DFT results

hexagonal Li4ZnC2N2 [No. 187]; DFT-r2SCAN; energy of formation -0.33 eV/atom
monoclinic CdHg2Cl4 [No. 12]; HSE06+D3; calculated least direct gap 3.70 eV; density 5.88 g/cm³; energy above competing phases 64 meV/atom
rhombohedral NaAsP2S6 [No. 146]; DFT-r2SCAN; calculated least direct gap 2.34 eV
monoclinic BiCsSb [No. 12]; r²SCAN+rVV10; energy above competing phases 14 meV/atom
tetragonal AlLi2NaAs2 [No. 122]; DD-r²SCANH with spin-orbit coupling; excess of the least direct gap over the band gap by DD-r2SCANH 0.00 eV
CuZn2GaS4 [I-42m], temperature: 300; DFT-r2SCAN; lattice thermal conductivity in its best direction at 300 K by the Boltzmann equation in r2SCAN 16.42 W/(m K); lattice thermal conductivity in its worst direction at 300 K by the Boltzmann equation in r2SCAN 15.71 W/(m K); ratio of the best direction's lattice thermal conductivity to the worst's at 300 K by the Boltzmann equation in r2SCAN 1.04; mean lattice thermal conductivity with one isotope of each element at 300 K by the Boltzmann equation in r2SCAN 16.18 W/(m K); mean width of the phonons, as a share of their frequency, at 300 K by the Boltzmann equation in r2SCAN 2.3 %; share of the lattice thermal conductivity that is tunnelling between modes at 300 K by the Boltzmann equation in r2SCAN 1 %
LuSnSbO6 [P312]; DFT-HSE06; volume 12.7 Å³/atom
SnI2 [Pnma]; r²SCAN+rVV10; volume 39.8 Å³/atom
orthorhombic BeCs2GeSe4 [No. 70]; r²SCAN+rVV10; volume 31.9 Å³/atom
tetragonal ScHgI5 [No. 82]; r²SCAN+rVV10; hole mass in the heaviest direction 1.10 mₑ; holes' distance to the next band at their edge 0.00 eV; electrons' least distance to the next band, among the states near their edge 0.58 eV; holes' least distance to the next band, among the states near their edge 0.00 eV; greatest mass of either carrier in any direction 2.09 mₑ; greater of the two carriers' density-of-states masses 2.96 mₑ
Zr4CON2 [I4/mmm]; phonons alone in PBEsol, at 300 K; mean free path of electrons at 300 K 6.6 nm
trigonal Cu2CeP2 [No. 164]; DFT-r2SCAN; volume 17.4 Å³/atom
monoclinic MoONCl [No. 11]; r²SCAN+D4; energy of formation -1.06 eV/atom
CsNbWO6 [Ima2]; DFT-r2SCAN; largest coupling of a longitudinal thickness vibration 17.4 %; largest longitudinal piezoelectric strain coefficient 37.1 pC/N; largest longitudinal piezoelectric stress coefficient 3.84 C/m²; largest transverse coefficient e31,f of a clamped film 5.41 C/m²; largest longitudinal piezoelectric voltage coefficient 56.9 mV m/N; largest harvesting figure e31,f²/ε 58.2 GPa
MgBr2 [P-3m1]; DFT-r2SCAN; hole mass in the heaviest direction 4.03 mₑ; holes' distance to the next band at their edge 0.19 eV; electrons' least distance to the next band, among the states near their edge 1.42 eV; holes' least distance to the next band, among the states near their edge 0.09 eV; mean hole mass within the layers in r2SCAN 4.03 mₑ
hexagonal Ru3Zr3SiP2 [No. 189]; DFT-r2SCAN; calculated band gap 0.00 eV
LiCuSn [P63/mmc]; DFT-r2SCAN; phonon-limited resistivity at 300 K along the best direction in r2SCAN 13.25 μΩ cm; ratio of the highest to the lowest resistivity by direction in r2SCAN 1.25; phonon-limited resistivity at 77 K by Ziman's formula in r2SCAN 3.27 μΩ cm; rise of the phonon-limited resistivity with temperature at 300 K in r2SCAN 0.347 % per K; Drude lifetime of the electrons at 300 K in r2SCAN 7.5 fs; plasma energy in r2SCAN 6.54 eV
trigonal Au3Ba2K [No. 164]; DFT-r2SCAN; width of the hyperbolic range of photon energy 0.00 eV; chroma C* 33; lightness L* 52; redness a* 33; yellowness b* 1; least plasma energy over polarisations 3.74 eV
hexagonal TaSbS2 [No. 187]; DFT-r2SCAN; energy of formation -0.84 eV/atom
Li2MgI4 [Pmn21]; r²SCAN+rVV10; bulk modulus 13 GPa
monoclinic divanadium pentoxide [No. 9]; GW (G0W0 from r²SCAN); calculated band gap 3.03 eV; vs experimental value: V2O5 (orthorhombic alpha-V2O5, Pmmn): optical gap = 2.47 eV (powder, UV-Vis absorption)
orthorhombic HgLi2I4 [No. 25]; DFT-HSE06; calculated least direct gap 1.19 eV; density 4.64 g/cm³; energy above competing phases 94 meV/atom
cubic BiPtLi [No. 216]; DFT-r2SCAN; net moment 0.00 μB/atom
monoclinic Sc3Dy2S6 [No. 12]; DFT-r2SCAN; shear modulus 55 GPa; Young's modulus 135 GPa